At the r2SCAN level, TiTaSi₂ in Pm (at 2.5 GPa) shows a unit-cell edge length a of 4.483 Å, a b-axis lattice constant of 7.482 Å, a lattice parameter c of 7.088 Å, a mass density of 7.962 g/cm3, a mean NN distance of 2.561 Å and a shortest center-to-vertex distance in the Si coordination polyhedron of 2.544 Å.
According to PBE, CsYCdSe₃ in Cmcm (+2% biaxial strain parallel to (010)) has a unit-cell edge length a of 4.388 Å, a b-axis lattice constant of 16.17 Å, a lattice parameter c of 11.43 Å, a mass density of 4.678 g/cm3, a mean NN distance of 2.876 Å and a shortest center-to-vertex distance in the Cd coordination polyhedron of 2.635 Å. In the lab, CsYCdSe3 (Cmcm) shows a = 4.239, b = 15.819, c = 11.064 Å (153 K, diffraction, on the paper's own axes). In the lab, unstrained CsYCdSe3 (orthorhombic, Cmcm) shows a density of 5.114 g/cm³ (153 K, calculated from X-ray cell).
At the r2SCAN level, TiSi2-type RuAl₂ shows a unit-cell edge length a of 4.704 Å, a b-axis lattice constant of 7.977 Å, a lattice parameter c of 8.782 Å, a mass density of 6.250 g/cm3, a mean NN distance of 2.569 Å and a shortest center-to-vertex distance in the Ru coordination polyhedron of 2.569 Å. As measured, it has a = 8.011, b = 4.716, c = 8.788 Å (orthorhombic TiSi2 type, ceramic, powder XRD, on the paper's own axes) and a density of 6.206 g/cm³ (X-ray).
At the PBEsol level, ordered CuIn₀.₅Ga₀.₅Se₂ in I4̄ shows a unit-cell edge length a of 5.667 Å, a lattice parameter c of 11.37 Å, a mass density of 5.709 g/cm3 and a mean NN distance of 2.423 Å.
At the LDA level, L10 FePt in P4/mmm (+0.5% biaxial strain in the (001) plane) shows a unit-cell edge length a of 2.673 Å, a lattice parameter c of 3.672 Å, a mass density of 15.88 g/cm3, a mean NN distance of 2.635 Å, a shortest center-to-vertex distance in the Fe coordination polyhedron of 2.635 Å and a distance from iron to the furthest atom in its first coordination sphere of 2.673 Å. When unstrained FePt (P4/mmm) is measured, a = 2.722, c = 3.7 Å (diffraction). When unstrained FePt (tetraferroplatinum, P4/mmm) is measured, the density is 15.07 g/cm³.
At the PBEsol level, Ta₄AlSiC₂ in Pm (at 20 GPa) shows a unit-cell edge length a of 4.642 Å, a b-axis lattice constant of 2.994 Å, a lattice parameter c of 7.370 Å, a mass density of 13.15 g/cm3, a mean NN distance of 2.168 Å and an average Ta-site bond length (first coordination sphere) of 2.176 Å.
According to PBE, AlB2-type yttrium diboride (-1% biaxial strain parallel to (0001)) has a unit-cell edge length a of 3.263 Å, a lattice parameter c of 3.873 Å, a mass density of 5.140 g/cm3, a mean NN distance of 2.156 Å, a shortest center-to-vertex distance in the B coordination polyhedron of 1.884 Å and a distance from boron to the furthest atom in its first coordination sphere of 1.884 Å. In experiments on unstrained YB2 (AlB2 type, P6/mmm), the density is 5.07 g/cm³ (calculated from lattice constants, X-ray density). In experiments on unstrained YB2 (hexagonal, P6/mmm), a = 3.298, c = 3.843 Å.
According to r2SCAN, ordered RuGe₀.₇₅Si₀.₂₅ in R3 has a unit-cell edge length a of 6.849 Å, a lattice parameter c of 8.277 Å, a mass density of 9.634 g/cm3, a mean NN distance of 2.425 Å, a shortest center-to-vertex distance in the Ge coordination polyhedron of 2.442 Å and a distance from germanium to the furthest atom in its first coordination sphere of 3.031 Å.
According to PBEsol, KLiSe in P4/nmm has a unit-cell edge length a of 4.458 Å, a lattice parameter c of 7.186 Å, a mass density of 2.907 g/cm3, a mean NN distance of 2.850 Å, a shortest center-to-vertex distance in the Li coordination polyhedron of 2.625 Å and a distance from lithium to the furthest atom in its first coordination sphere of 2.625 Å. In experiments on it, a = 4.517, c = 7.241 Å (Guinier X-ray powder diffraction).
At the PBE+U level, Cs₃CoO₃ in P2₁/c shows a unit-cell edge length a of 8.002 Å, a b-axis lattice constant of 13.47 Å, a lattice parameter c of 7.247 Å and a β (conventional cell) of 113.0 °.
At the PBEsol level, HfWO5 in Pm (+4.5% biaxial strain in the (100) plane) shows a unit-cell edge length a of 3.837 Å, a b-axis lattice constant of 3.962 Å, a lattice parameter c of 6.848 Å, a mass density of 7.287 g/cm3, a mean NN distance of 1.925 Å and a shortest center-to-vertex distance in the W coordination polyhedron of 1.788 Å.
At the PBE+D3(BJ) level, 1T-niobium(IV) telluride in P3̄m1 (+3% biaxial strain parallel to (0001)) shows a unit-cell edge length a of 3.743 Å, a lattice parameter c of 6.453 Å, a mass density of 7.382 g/cm3, a mean NN distance of 2.807 Å, a shortest center-to-vertex distance in the Nb coordination polyhedron of 2.807 Å and a distance from niobium to the furthest atom in its first coordination sphere of 2.807 Å. As measured, NbTe2 (P-3m1) has a = 3.66 Å (nanostructure). As measured, unstrained NbTe2 (hexagonal) has a density of 7.6 g/cm³ (298 K).
According to PBEsol, ordered Ge₀.₈₇₅Si₀.₁₂₅ in C2/m has a unit-cell edge length a of 11.28 Å, a b-axis lattice constant of 7.995 Å, a lattice parameter c of 8.004 Å, a mass density of 4.936 g/cm3, a mean NN distance of 2.427 Å and a β (conventional cell) of 90.00 °.
At the PBE level, RuNiAl₃ in I4mm (at 5 GPa) shows a unit-cell edge length a of 3.058 Å, a lattice parameter c of 13.89 Å, a mass density of 6.155 g/cm3, a mean NN distance of 2.512 Å, a shortest center-to-vertex distance in the Ni coordination polyhedron of 2.472 Å and a distance from nickel to the furthest atom in its first coordination sphere of 3.058 Å.
At the r²SCAN+rVV10 level, Pb2BiNbO6 in Pmm2 (at 4 GPa) shows a unit-cell edge length a of 3.929 Å, a b-axis lattice constant of 7.862 Å, a lattice parameter c of 5.048 Å, a mass density of 8.649 g/cm3, a mean NN distance of 2.069 Å and a shortest center-to-vertex distance in the Pb coordination polyhedron of 2.313 Å.
According to PBEsol, CoZnO₂ in P3m1 (+2.4% biaxial strain parallel to (0001)) has a unit-cell edge length a of 3.263 Å, a lattice parameter c of 15.19 Å, a mass density of 5.560 g/cm3, a mean NN distance of 1.959 Å, a shortest center-to-vertex distance in the Co coordination polyhedron of 1.925 Å and a distance from cobalt to the furthest atom in its first coordination sphere of 1.996 Å.
According to PBE+U, Tl₂Mn₃O₇ in P1̄ has a unit-cell edge length a of 7.738 Å, a b-axis lattice constant of 7.745 Å and a lattice parameter c of 7.750 Å.
At the PBEsol level, BaS2 in C2/c (+3% biaxial strain in the (001) plane) shows a unit-cell edge length a of 9.376 Å, a b-axis lattice constant of 4.838 Å, a lattice parameter c of 8.803 Å, a mass density of 3.842 g/cm3, a mean NN distance of 2.451 Å and a shortest center-to-vertex distance in the Ba coordination polyhedron of 3.125 Å. In the lab, BaS2 (C2/c) shows a = 9.299, b = 4.736, c = 8.993 Å (diffraction, on the paper's own axes). In the lab, unstrained BaS2 (YbS2 type, C2/c) shows a density of 3.84 g/cm³ (single crystal, X-ray density, X-ray diffraction).
According to PBE, Zr2N2O in P21/m (+3% biaxial strain in the (001) plane) has a unit-cell edge length a of 4.452 Å, a b-axis lattice constant of 3.582 Å, a lattice parameter c of 8.604 Å, a mass density of 5.608 g/cm3, a mean NN distance of 2.119 Å and a shortest center-to-vertex distance in the Zr coordination polyhedron of 2.050 Å.
At the PBE level, VFe₃N in Pm3̄m (remark: doubtful) shows a unit-cell edge length a of 3.763 Å, a mass density of 7.247 g/cm3 and a mean NN distance of 2.037 Å.
According to LDA, ordered Ba₀.₅Sr₀.₅ZrO₃ in P4/mmm (-3% biaxial strain parallel to (001)) has a unit-cell edge length a of 3.988 Å, a lattice parameter c of 8.348 Å, a mass density of 6.295 g/cm3, a mean NN distance of 2.178 Å, a shortest center-to-vertex distance in the Zr coordination polyhedron of 1.994 Å and a distance from zirconium to the furthest atom in its first coordination sphere of 2.118 Å.
According to PBE, BaAl2SnO6 in R32 (at 4.5 GPa) has a unit-cell edge length a of 5.364 Å, a lattice parameter c of 13.41 Å, a mass density of 6.052 g/cm3, a mean NN distance of 2.007 Å and an avg. NN distance at the Sn site (3 neighbors) of 2.071 Å.
At the PBEsol level, ordered Ge₂Sn₀.₅Si₀.₅N₄ in R3m (-1% biaxial strain parallel to (0001)) shows a unit-cell edge length a of 5.794 Å, a lattice parameter c of 14.51 Å, a mass density of 6.488 g/cm3, a mean NN distance of 1.890 Å, a shortest center-to-vertex distance in the Si coordination polyhedron of 1.792 Å and a distance from silicon to the furthest atom in its first coordination sphere of 1.891 Å.
At the PBEsol level, Al5InN4As2 in Cm (-2.4% uniaxial strain along [001]) shows a unit-cell edge length a of 12.92 Å, a b-axis lattice constant of 3.464 Å, a lattice parameter c of 8.011 Å, a mass density of 4.336 g/cm3, a mean NN distance of 2.023 Å and a shortest center-to-vertex distance in the In coordination polyhedron of 2.131 Å.